Calculated properties

Formula  Symmetry  System  measured  Functional  Result
KNb3O8  Cmcm  -  -  r²SCAN  density 4.08 g/cc; energy relative to competing phases 4 meV atom⁻¹; E_coh 6.42 eV/atom
Tl3Cu3Ta2S8  C2  -  -  HSEsol  calculated energy band gap 2.72 eV
MgCd2O3  P-3m1  (01-12) surface  -  r²SCAN  surface energy γ 0.79 J/m²
ScNi2B2C  I4/mmm  -  -  r²SCAN  net magnetic moment μ 0.00 μB per atom
LiGaS2  Pna21  temperature: 300  thermal conductivity 9.11 W/(m K) (along b, at 296.7 K, by the laser flash method, on a single crystal), thermal conductivity 10.06 W/(m K) (along c, 296.6 K, laser flash)  Boltzmann equation in PET-MAD, on a structure that the potential relaxed and DFT didn't  fractional contribution of the wave-like channel to κph at T = 300 K from the BTE using a machine-learning potential (MLP) 1.34 %; fraction of the scattering of heat-carrying phonons arising from four-phonon (4ph) processes at 300 K in a Boltzmann transport calculation with a machine learning interatomic potential (MLIP) 10.8 %; MLIP-BTE mean free path Λ50 at 50% thermal conductivity accumulation at 300 K 96.4 nm; MLIP lattice thermal conductivity in the a direction at 300 K from the phonon BTE 11.21 W m⁻¹ K⁻¹; κph,b (300 K, MLIP + BTE) 10.25 W m⁻¹ K⁻¹; lattice thermal conductivity along [001] at 300 K obtained by solving the BTE with MLIP force constants 12.60 W m⁻¹ K⁻¹
TiTeS  P3m1  -  -  r2SCAN+rVV10  enthalpy of formation -1.19 eV/atom
BaCa3Ti4O12  I4mm  -  -  r2SCANh  electronic dielectric constant 4.57; lowest optical phonon frequency at Γ -66 cm⁻¹; max. Gamma-point phonon frequency (incl. LO/TO splitting) 843 cm⁻¹
Cu4O3  I41/amd  -  Cu4O3 (paramelaconite, I41/amd): smallest direct gap 1.37 eV (film, 300 K, UV-Vis-NIR transmission and reflectance)  r2SCAN+U  calculated minimum direct band gap 1.33 eV
MgRh2P  Cmcm  -  -  r²SCAN  fully quasi-harmonic mean linear thermal expansivity at T = 300 K computed with r2SCAN 14.7 10⁻⁶/K; proportion of the positive part of the thermal expansion coefficient α at 300 K cancelled by phonons with Grüneisen parameter γ < 0, from the r2SCAN functional 0.00 %; adiabatic temperature change with pressure dT_ad/dP (300 K, r2SCAN) 4.41 K/GPa
MgZn3Se4  I-42m  (103) surface  -  r²SCAN  surface energy γ 0.57 J/m²
Sr3Pd2Au3  Cmcm  -  -  r²SCAN  net magnetic moment μ 0.00 μB per atom
CaGa2Te4  I422  temperature: 300  -  Boltzmann equation in r2SCAN  Tr(κL)/3 at 300 K from DFT (r2SCAN) and the Boltzmann transport equation 1.07 W m⁻¹ K⁻¹; r2SCAN phonon thermal conductivity κph in the direction of poorest heat conduction at 300 K 0.626 W m⁻¹ K⁻¹; ratio of maximum to minimum directional lattice thermal conductivity at 300 K from the Boltzmann transport equation with the r2SCAN functional 3.11; mean relative phonon linewidth at 300 K (BTE, r2SCAN) 4.10 %; fractional contribution of intermode tunnelling to κph at T = 300 K from the phonon Boltzmann equation in r2SCAN 10.19 %